Calculated properties

Y2Bi2Se3Te3 (Cm) (-4.5% biaxial strain in the (100) plane, other dimensions held) was studied in MS2, where its calculated smallest direct gap equals 0.890 eV.
half-Heusler ScPtSb (F-43m) was studied in GW (G0W0@PBE), where its calculated smallest direct gap equals 0.922 eV.
GaB3N3P (Cm) was studied in PBE0@PBE, where its calculated smallest direct gap equals 3.201 eV.
Within GLLB-SC, ScGa2AlN4 (P-42m) is found to have a calculated smallest direct gap of 4.578 eV.
Within WC, GeSi4C5 (R3m) (on the lattice of SnSi4C5) is found to have a calculated smallest direct gap of 2.618 eV.
Ga4PAsSb2 (Cm) was studied in HSE06, where its calculated smallest direct gap equals 1.047 eV.
Within PBE+D3(BJ), MgCdSe2 (P3m1) is found to have a calculated smallest direct gap of 1.573 eV.
Within PBE0@PBE, SnGeN2 (Ima2) (+1% biaxial strain in the (001) plane) is found to have a calculated smallest direct gap of 2.863 eV.
rutile HfO2 (-1% biaxial strain in the (001) plane) was studied in HSE06@PBE, where its calculated smallest direct gap equals 5.810 eV. As measured, unstrained HfO2 (phase not stated) has a smallest direct gap of 5.9 eV.
SiO2 (I4/mmm) (-3% uniaxial strain along [100], other dimensions held) was studied in HSE06@PBE, where its calculated smallest direct gap equals 7.197 eV. In the lab, unstrained SiO2 (P42/mnm) shows an optical gap of 8.75 eV (single crystal, 290 K, optical absorption threshold).
Sc2AlGa3N6 (Cm) was studied in PBE, where its calculated smallest direct gap equals 1.933 eV.
A two-dimensional crystal of InSbSeTe2 (-1% biaxial strain in its plane) was studied in PBE, where its calculated smallest direct gap equals 0.677 eV.